Calculated properties

1. Ta4Co2N (Fd-3m): r2SCAN density 14.75 g/cm³, energy above competing phases -33 meV/atom, cohesive energy 7.18 eV/atom, states at Fermi level 0.49 per eV per atom
2. SnNF (#129): r2SCAN net moment 0.00 μB/atom
3. NaCuTe (P4/nmm): PBE volume 23.1 Å³/atom; vs measured: volume = 22.73 Å³/atom (diffraction)
4. ZrMn₆Sn₆ (#191): r2SCAN+rVV10 largest atomic moment 3.57 μB, magnetisation 0.00 T, size of the spin polarisation at Fermi level 0.0 %, lead of parallel spins over the best other order -28 meV per magnetic atom; vs measured: ordered moment = 2.11 μB (for Mn, at 2 K, by neutron diffraction)
5. Cs₄ZrSnBi₄ (#23): HSE06 theoretical band gap 0.60 eV
6. CrAs₂O₇ (#1): time-dependent LDA main peak of electron energy loss by TDDFT 25.5 eV
7. K₂PdBr₅ (#12): HSE06 theoretical least direct gap 0.93 eV
8. B1 MnO: r2SCAN+U+rVV10 largest atomic moment 4.24 μB, magnetisation 0.00 T, lead of parallel spins over the best other order -75 meV per magnetic atom; vs measured: ordered moment = 4.79 μB (for Mn)
9. Zr₂Re₃Os (#194): PBE density 14.83 g/cm³, energy above competing phases -17 meV/atom, cohesive energy 7.78 eV/atom, states at Fermi level 0.89 per eV per atom
10. Rh2TeBr4Cl (P-1): r2SCAN+D4 energy of formation -0.59 eV/atom
11. CsRbNa₂O₂ (#99): r2SCAN volume 19.3 Å³/atom
12. ThCr2Si2-type BaRh₂As₂: r2SCAN shear modulus 41 GPa, Young's modulus 106 GPa
13. Cs₁₅Fe₂O₃ (#150): r2SCAN net moment 0.01 μB/atom
14. Zr₃Ni₂RhAl₃ (#189): r2SCAN energy of formation -0.74 eV/atom
15. CsAu₃P₂H₂ (#164): HSE06 theoretical least direct gap 2.68 eV
16. Cs₂KP (#216): r2SCAN net moment 0.00 μB/atom
17. Hf(AsO₄)Cl (#15): r2SCAN density 4.88 g/cm³, energy above competing phases 24 meV/atom, cohesive energy 5.39 eV/atom
18. MgAl2H8 (C2/m): r2SCAN net moment 0.00 μB/atom
19. Ti₃SbN (#221): r2SCAN largest atomic moment 0.57 μB, magnetisation 0.46 T, size of the spin polarisation at Fermi level 7 %, lead of parallel spins over the best other order 22 meV per magnetic atom
20. LiY₂CuTe₄ (#160): HSE06 theoretical band gap 1.16 eV
21. hexagonal NbSi₂: PBE bulk modulus 175 GPa; vs measured: bulk modulus = 191.5 GPa (single crystal, resonant ultrasound spectroscopy)
22. SrEuSe₂ (#186): r2SCAN theoretical least direct gap 0.14 eV
23. Li₃VO₄ (#121): r2SCAN net moment 0.00 μB/atom
24. MnNiAs (#129): PBE volume 13.6 Å³/atom